Simulation summary

Task: estimate the r²SCAN result for Ca3CuGe2 in Pnma.
Answer: E_f -0.58 eV atom⁻¹

Task: estimate the r2SCAN+rVV10 result for RbKHgZnAs2 in P3m1.
Answer: E_f -0.48 eV atom⁻¹

Q: What does r²SCAN give for ZrPdIn5 in P4/mmm?
A: The E_f is -0.35 eV atom⁻¹.

Task: estimate the r2SCAN+rVV10 result for C15H19NO4 in P-1.
Answer: E_f -0.29 eV atom⁻¹

Q: What does r2SCAN+rVV10 give for CdTcCl6 in P-31m?
A: The E_f is -1.14 eV atom⁻¹.

Q: What does r2SCAN+rVV10 give for Ba8Pd3Au in R-3m?
A: The E_f is -0.44 eV atom⁻¹.

Task: estimate the r2SCAN+rVV10 result for NiSnSe4 in C2/m.
Answer: E_f -0.33 eV atom⁻¹

Task: estimate the r²SCAN result for MgMoFe4 in F-43m.
Answer: E_f 0.18 eV atom⁻¹

Q: What does r2SCAN+rVV10 give for C17H14AgClN2O5 in P21/m?
A: The E_f is 0.02 eV atom⁻¹.

Q: What does r2SCAN+rVV10 give for K3MnS3 in P21/c?
A: The E_f is -1.25 eV atom⁻¹.

Task: estimate the r²SCAN result for AuIn2S3Cl in R-3m.
Answer: E_f -0.71 eV atom⁻¹

Task: estimate the r2SCAN+rVV10 result for Sc4BiSb3 in I4/mmm.
Answer: E_f -1.06 eV atom⁻¹

Task: estimate the r2SCAN+rVV10 result for NaOsCl6 in R-3.
Answer: E_f -1.04 eV atom⁻¹

Task: estimate the r2SCAN+rVV10 result for Cs2RbTl3I6 in C2/m.
Answer: E_f -1.21 eV atom⁻¹

Task: estimate the r2SCAN+rVV10 result for Ca3TeS2 in P-3m1.
Answer: E_f -2.25 eV atom⁻¹

Q: What does r2SCAN+U give for MnCrF5 in C2/c?
A: The E_f is -2.99 eV atom⁻¹.

Task: estimate the r²SCAN result for Mg6MnPt5 in Immm.
Answer: E_f -0.78 eV atom⁻¹

Task: estimate the r²SCAN result for MoMnRh14 in P4/mmm.
Answer: E_f -0.11 eV atom⁻¹

Task: estimate the r2SCAN+rVV10 result for ZrTaSe4 in P2/m.
Answer: E_f -1.22 eV atom⁻¹

Q: What does r2SCAN+rVV10 give for C10H18Cl3EuN2O5 in P-1?
A: The E_f is -0.66 eV atom⁻¹.

Task: estimate the r2SCAN+U result for PbFeNpO6 in P-31c.
Answer: E_f -1.98 eV atom⁻¹

Q: What does r²SCAN give for Lu5Ge3 in P63/mcm?
A: The E_f is -0.87 eV atom⁻¹.
Experiment gives it a formation enthalpy of -745 kJ/mol (give or take 0.023, at 298 K).

Q: What does r2SCAN+rVV10 give for AgSe6Cl2 in P-1?
A: The E_f is -0.20 eV atom⁻¹.

Task: estimate the r²SCAN result for Ra3IrO6 in C2/m.
Answer: E_f -2.11 eV atom⁻¹